compound; symmetry; case; functional; result; measured
tetragonal BeS; P4₂/mnm, #136; -; HSE06; "length of lattice vector a 5.894 Å; lattice parameter c 3.448 Å; mass density 2.278 g/cm3; mean NN distance 2.082 Å; average distance d_avg from S to the 4 nearest atoms 2.104 Å"; BeS (cubic, F-43m): density = 2.36 g/cm³ (298 K)
orthorhombic HfTaNi₄Si₄; Cmmm, #65; at 5 GPa; r2SCAN; "length of lattice vector a 5.102 Å; cell length b 9.741 Å; lattice parameter c 5.099 Å; mass density 9.259 g/cm3; mean NN distance 2.335 Å; minimum first-shell distance around Ta 2.791 Å"; -
orthorhombic LaGaSe₂; Pmn2₁, #31; -; HSE06; "length of lattice vector a 4.326 Å; cell length b 7.809 Å; lattice parameter c 5.894 Å; mass density 6.115 g/cm3; mean NN distance 2.731 Å"; -
VCrNi8; P4/m; -1.2% biaxial strain in the (001) plane; r2SCAN; "length of lattice vector a 5.486 Å; lattice parameter c 3.499 Å; mass density 9.024 g/cm3; mean NN distance 2.440 Å; minimum first-shell distance around Cr 2.440 Å; d_max from Cr to its first coordination shell 2.454 Å"; -
cubic BaSi₂; P4₃32, #212; -; r2SCAN; "length of lattice vector a 6.740 Å; mass density 4.197 g/cm3; mean NN distance 2.766 Å; average distance d_avg from Ba to the 8 nearest atoms 3.402 Å"; "a = 6.715 Å (cubic SrSi2 type, metastable phase); BaSi2 (orthorhombic BaSi2 type, Pnma): density = 3.68 g/cm³"
solid hydrogen peroxide (HO); P4₁2₁2, #92; +1.6% biaxial strain in the (110) plane; HSE06+D3; "length of lattice vector a 4.043 Å; lattice parameter c 7.745 Å; mass density 1.785 g/cm3; mean NN distance 0.992 Å; minimum first-shell distance around H 0.991 Å; d_max from H to its first coordination shell 0.992 Å"; "unstrained HO (solid, P41212): density = 1.6436 g/cm³ (273 K); unstrained HO (tetragonal, P41212): a = 4.03, c = 8.04 Å"
rhombohedral LuCoH₆; R3̄m, #166; -; r2SCAN; "length of lattice vector a 4.200 Å; lattice parameter c 10.95 Å; mass density 7.145 g/cm3; mean NN distance 1.600 Å; minimum first-shell distance around Lu 2.322 Å; d_max from Lu to its first coordination shell 2.322 Å"; -
rutile HfO₂; -; -2% biaxial strain in the (001) plane; r2SCAN; "length of lattice vector a 4.720 Å; lattice parameter c 3.250 Å; mass density 9.654 g/cm3; mean NN distance 2.043 Å; minimum first-shell distance around O 2.043 Å; d_max from O to its first coordination shell 2.077 Å"; unstrained HfO2 (tetragonal, P42/nmc): density = 10.01 g/cm³ (high-temperature phase)
orthorhombic KLiCu₂Br₄; I222, #23; -1% uniaxial strain along [010]; HSE06; "length of lattice vector a 6.834 Å; cell length b 7.971 Å; lattice parameter c 8.612 Å; mass density 3.488 g/cm3; mean NN distance 2.469 Å; minimum first-shell distance around Cu 2.283 Å"; -
monoclinic RbK₂InCl₄; P2/m, #10; +1.5% biaxial strain in the (001) plane; r2SCAN; "length of lattice vector a 7.918 Å; cell length b 4.582 Å; lattice parameter c 7.763 Å; mass density 2.634 g/cm3; mean NN distance 3.181 Å; minimum first-shell distance around In 3.233 Å"; -
rhombohedral ZrS₂; R3̄m, #166; +0.5% biaxial strain in the (0001) plane; r2SCAN+D3(BJ); "length of lattice vector a 3.692 Å; lattice parameter c 52.82 Å; mass density 3.723 g/cm3; mean NN distance 2.567 Å; minimum first-shell distance around S 2.567 Å; d_max from S to its first coordination shell 2.567 Å"; unstrained ZrS2 (hexagonal, P-3m1): density = 3.87 g/cm³
rhombohedral SrSb₂SnO₆; R3, #146; at 4 GPa; r2SCAN; "length of lattice vector a 6.009 Å; lattice parameter c 14.31 Å; mass density 6.078 g/cm3; mean NN distance 2.071 Å; mean distance d_avg of the 6 nearest atoms from the Sb site 2.372 Å"; -
trigonal CdZnSeTe; P3m1, #156; -; r2SCAN; "length of lattice vector a 4.307 Å; lattice parameter c 21.45 Å; mass density 5.555 g/cm3; mean NN distance 2.591 Å"; -
tetragonal Pd₄CuAl₃; P4/mmm, #123; -; r2SCAN; "length of lattice vector a 3.031 Å; lattice parameter c 12.11 Å; mass density 8.511 g/cm3; mean NN distance 2.605 Å"; -
trigonal MgZn₅O₆; P3̄m1, #164; +0.5% uniaxial strain along [0001]; r2SCAN; "length of lattice vector a 3.008 Å; lattice parameter c 14.81 Å; mass density 6.401 g/cm3; mean NN distance 2.126 Å; minimum first-shell distance around O 2.104 Å; d_max from O to its first coordination shell 2.143 Å"; -
hexagonal LiO; P6̄2m, #189; -; r2SCAN; "length of lattice vector a 5.303 Å; lattice parameter c 3.952 Å; mass density 2.374 g/cm3; mean NN distance 1.765 Å; minimum first-shell distance around Li 1.984 Å; d_max from Li to its first coordination shell 2.099 Å"; LiO (hexagonal, P63/mmc): density = 2.31 g/cm³ (298 K)
HfTiGe4; Amm2; -1.2% biaxial strain in the (001) plane; r2SCAN; "length of lattice vector a 3.665 Å; cell length b 3.679 Å; lattice parameter c 14.87 Å; mass density 8.561 g/cm3; mean NN distance 2.612 Å; minimum first-shell distance around Ti 2.670 Å"; -
Nb3Mo2Pd; P4/mmm; -; r2SCAN; "length of lattice vector a 3.244 Å; lattice parameter c 9.528 Å; mass density 9.553 g/cm3; mean NN distance 2.759 Å"; -
Ba4PtP; P2/m; -0.5% biaxial strain in the (010) plane; r2SCAN; "length of lattice vector a 7.845 Å; cell length b 4.635 Å; lattice parameter c 7.990 Å; mass density 4.431 g/cm3; mean NN distance 3.125 Å; minimum first-shell distance around P 3.138 Å"; -
monoclinic InGaS₂; P2₁/m, #11; +2.4% biaxial strain in the (010) plane; HSE06; "length of lattice vector a 7.095 Å; cell length b 3.714 Å; lattice parameter c 9.818 Å; mass density 3.388 g/cm3; mean NN distance 2.378 Å; minimum first-shell distance around Ga 2.197 Å"; -
rhombohedral Be₂CdZn₂S₅; R3m, #160; -; HSE06; "length of lattice vector a 3.725 Å; lattice parameter c 46.50 Å; mass density 3.759 g/cm3; mean NN distance 2.219 Å; minimum first-shell distance around Be 2.069 Å; d_max from Be to its first coordination shell 2.241 Å"; -
orthorhombic Bi₂SiO₅; Cmc2₁, #36; -; r2SCAN; "length of lattice vector a 15.24 Å; cell length b 5.490 Å; lattice parameter c 5.340 Å; mass density 7.822 g/cm3; mean NN distance 1.892 Å; minimum first-shell distance around Si 1.610 Å"; a = 15.19, c = 5.314 Å (on the paper's own axes)
tetragonal Hf₄RhAu; P4/mmm, #123; -; r2SCAN; "length of lattice vector a 3.240 Å; lattice parameter c 11.13 Å; mass density 14.41 g/cm3; mean NN distance 2.894 Å"; -
2H-VTe₂; -; -; r2SCAN+rVV10; "length of lattice vector a 3.607 Å; lattice parameter c 13.93 Å; mass density 6.479 g/cm3; mean NN distance 2.709 Å"; -